face-centered cubic gold by r2SCAN+rVV10 → density of states within about 0.4 eV of the Fermi energy 0.288 states/eV per atom, unscreened plasma energy averaged over polarisation directions 9.158 eV, mean ρ0 × λ over crystal directions 8.460 10⁻¹⁶ Ω m² [measured: plasma energy = 9.06 eV (Drude fit to measured dielectric function)]
alpha-lanthanum sulfide by DFT (LDA) → formation energy from the elements -2.35 eV atom⁻¹ [measured: formation enthalpy = -1184 kJ/mol]